First-principles data

Formula; Symmetry; Case; Method; Remark; Result; experiment
CdGe4Te5; I4/mmm; -; PBEsol; without LO-TO splitting; highest-frequency Γ mode without LO–TO splitting 138 cm^-1; -
CsTaOI3Br; P1; -; SevenNet-l3i5+D3(BJ) (machine-learned potential); -; lowest zone-centre optic mode frequency (negative when imaginary) 27.44 cm^-1; -
Al2GeTe; I-42d; -; optPBE-vdW; -; "orientationally averaged effective hole mass (harmonic average) 0.191 mₑ; arithmetic mean of the Voigt and Reuss shear moduli 28.65 GPa; isotropic Young's modulus in the Voigt–Reuss–Hill (VRH) scheme 71.77 GPa; C11 74.26 GPa; C12 35.49 GPa"; -
chalcopyrite CuTlTe2; -; under biaxial strain of -0.5% in the (001) plane; r2SCAN; -; "electronic DOS in a window of about ±0.2 eV centered on the Fermi energy 0.076 states/eV per atom; total energy per atom referenced to zero strain 0.248 meV/atom; half-trace of the in-plane stress tensor (compression negative) -0.263 GPa"; -
CaLaZn2As2; P-3m1; -; PET-OMat-S (machine-learned potential); -; volume 22.8 Å³/atom; -
PbCrF6; R-3; at the lattice parameters of PbMoF6; optB86b-vdW; -; "electronic DOS in a window of about ±0.2 eV centered on the Fermi energy 0.995 states/eV per atom; near-EF spin polarization 100 %; largest local magnetic moment (spin contribution) 1.895 Bohr magnetons"; -
Ag2Al; C2/m; -; r2SCAN; -; electronic DOS in a window of about ±0.2 eV centered on the Fermi energy 0.280 states/eV per atom; -
SrMgZn2Al2; P-3m1; -; HSE06; -; theoretical energy gap 0.00 eV; -
alpha-AgAlO2; -; -; r2SCAN; without LO-TO splitting; highest-frequency Γ mode without LO–TO splitting 713 cm^-1; highest zone-centre phonon = 711 cm⁻¹ (3-layer polytype, powder, Raman)
Sn2PtS6; P-31m; -; rVV10; -; "C33 30.54 GPa; C44 7.93 GPa; ω_max(Γ) of the simulation cell 311.8 cm^-1; ν (Hill average) 0.263"; -
KLi2AsS4; I-42m; -; SevenNet-0 (machine-learned potential); -; volume 23.2 Å³/atom; -
In5Al2P4As3; R3m; +2.4% biaxial strain in the (0001) plane; HISS; without LO-TO splitting; highest-frequency Γ mode without LO–TO splitting 448 cm^-1; -
Mg6Ga3Si2Ge; C2; -1.6% biaxial strain in the (001) plane; r2SCAN; -; volume 18.9 Å³/atom; -
MgLuNS; P4/mmm; on the lattice of MgScNS; PBEsol; -; theoretical lowest direct band-gap energy E_dir 0.589 eV; -
ordered CsAl0.5Ga0.5F4; I4/mmm; -; r2SCAN; -; "orientationally averaged effective hole mass (harmonic average) 2.287 mₑ; ω_max(Γ) of the simulation cell 689.7 cm^-1"; -
rock-salt GaN; -; under biaxial strain of -1% in the (111) plane; HSE06; without LO-TO splitting; highest-frequency Γ mode without LO–TO splitting 282 cm^-1; unstrained GaN (F-43m): highest zone-centre phonon = 552 cm⁻¹
ScAgO2; P6_3/mmc; external pressure of 4 GPa; mTASK; -; theoretical energy gap 3.09 eV; ScAgO2 (R-3m) at ambient pressure: optical gap = 3.8 eV (powder, diffuse reflectance)
GaAl2N3; I-4m2; under biaxial strain of -1% in the (001) plane; PET-OMat-S+D3(BJ) (machine-learned potential); -; "total energy per atom referenced to zero strain 1.946 meV/atom; half-trace of the in-plane stress tensor (compression negative) -2.927 GPa"; -
ordered NbGe0.75Sn0.25; Pm; -; r2SCAN; -; average Nb-site bond length (4 nearest neighbors) 2.766 Å; -
K2FeGeTe4; I-42m; -1% [001] uniaxial strain; SevenNet-l3i5+D3(BJ) (machine-learned potential); -; lowest zone-centre optic mode frequency (negative when imaginary) 37.39 cm^-1; -
Al2Se5; I4/m; +2% [100] uniaxial strain; PBEsol; -; volume 24.1 Å³/atom; -
BaPdAs2; Cmcm; -; PBEsol; -; volume 22.7 Å³/atom; -
LiAl2NbO6; R3; -; SevenNet-0+D3(BJ) (machine-learned potential); without LO-TO splitting; highest-frequency Γ mode without LO–TO splitting 729 cm^-1; -
CaYCuAl; F-43m; -; HSEsol; -; bulk modulus B0 55 GPa; -
VSn; R-3m; -; vdW-DF3-opt2; -; volume 17.9 Å³/atom; -
Sr2SnPbSi; Pm; (010) biaxial strain, ε∥ = +2.4%, ε⊥ = 0; r2SCAN; -; "average nearest-neighbor distance ⟨dNN⟩ 3.002 Å; minimum first-shell coordination distance d_min of Pb 2.739 Å; distance from Pb to its farthest first-shell neighbor 2.740 Å"; -
La4SnSe3; I4/mmm; uniaxial strain ∥ [100]: +1.6%, transverse dimensions constant; LDA; -; electronic DOS in a window of about ±0.2 eV centered on the Fermi energy 0.412 states/eV per atom; -
Cs2K2ZnP2; R-3m; (11-20) biaxial strain, ε∥ = +1.5%, ε⊥ = 0; PBEsol; doubtful; "average high-frequency dielectric constant 5.038; mean long-wavelength refractive index 2.245"; -
CuAl2-type Ta2Ni; -; under biaxial strain of +3% in the (001) plane; r2SCAN; without LO-TO splitting; highest-frequency Γ mode without LO–TO splitting 360 cm^-1; -
CaMgNi4; F-43m; -; LDA; doubtful: it includes the strain energy of another functional's geometry; formation energy per atom -0.21 eV per atom; -
NiTaP2; P6_3/mmc; -; optB88-vdW; -; volume 14.4 Å³/atom; -
Ba2MnO2Cl2; I4/mmm; -; rVV10; not the ground state; bulk modulus B0 56 GPa; -